Computed values

r2SCAN meta-GGA gives stillwellite-type lead borophosphate a lattice parameter a of 6.921 Å, a lattice constant c of 6.880 Å, a ρ$_{calc}$ of 5.742 g/cm3, a mean nearest-neighbour distance of 1.618 Å, a shortest bond length from P to its first coordination sphere of 1.503 Å and a longest P–neighbour distance in the first coordination sphere of 1.581 Å. As measured, PbBPO5 (P3121) has a = 6.91, c = 6.871 Å (X-ray diffraction). r²SCAN+D3(BJ) gives TiPtTe$_4$ (space group P2/m) (pressurized to 2 GPa) a lattice parameter a of 5.841 Å, a b lattice parameter of 3.915 Å, a lattice constant c of 6.708 Å, a ρ$_{calc}$ of 8.157 g/cm3, a mean nearest-neighbour distance of 2.708 Å and a shortest bond length from Ti to its first coordination sphere of 2.727 Å. HSE06 hybrid DFT gives Cd3ZnSSe3 (space group P3m1) (-0.75% uniaxial strain along [1-100]) a lattice parameter a of 4.190 Å, a lattice constant c of 13.93 Å, a ρ$_{calc}$ of 5.238 g/cm3, a mean nearest-neighbour distance of 2.557 Å, a shortest bond length from Cd to its first coordination sphere of 2.546 Å and a longest Cd–neighbour distance in the first coordination sphere of 2.647 Å. r2SCAN meta-GGA predicts that Ca$_7$In$_3$O$_2$ (space group Cmmm) has a lattice parameter a of 4.814 Å, a b lattice parameter of 23.93 Å, a lattice constant c of 4.938 Å, a ρ$_{calc}$ of 3.836 g/cm3 and a mean nearest-neighbour distance of 2.610 Å.